According to DFT-PBE, chalcopyrite silver gallium selenide has a ΔE_f of -0.45 eV/atom. When it is measured, the formation enthalpy is -239.4 kJ/mol, or -0.6203 eV/atom (298 K, EMF). According to DFT-PBE, GeZrTi2O8 (space group Imm2, No. 44) (on the lattice of HfZrTi2O8) has a calculated energy gap of 1.28 eV. At the PET-OMat-S+D3(BJ) (machine-learned potential) level, indium oxide (In2O3) (space group P6/mmm, No. 191) shows a V/N of 16.6 A^3/atom. Measurements on In2O3 (R-3c) find a volume of 12.61 Å³/atom (diffraction). According to SevenNet-l3i5 (machine-learned potential), BiPF10 (space group P-1, No. 2) (remark: doubtful: it includes the strain energy of another functional's geometry) has a ΔE_f of -2.15 eV/atom. According to DFT-PBEsol, GeSiO4 (space group P-6m2, No. 187) (at 8 GPa) has a V/N of 18.3 A^3/atom. According to DFT-PBE, GeSi3 (space group P-4m2, No. 115) (+3.6% biaxial strain in the (100) plane) has a frequency of the lowest Γ-point optical mode (negative values denote imaginary frequencies) of 131.1 cm⁻¹. According to MACE-MPA-0 (machine-learned potential), K3TaNb2O9 (space group P4mm, No. 99) has a V/N of 13.5 A^3/atom. According to DFT-PBEsol, IrCo2Cu2Al10 (space group P4mm, No. 99) (+2% biaxial strain in the (001) plane) has an a of 4.257 angstrom, a lattice parameter c of 13.26 angstrom, a mass per unit volume of 4.887 g cm⁻³, an average nearest-neighbor distance of 2.490 angstrom, a shortest Cu–neighbor distance in the first coordination shell of 2.507 angstrom and a d_max from Cu to its first coordination shell of 2.709 angstrom.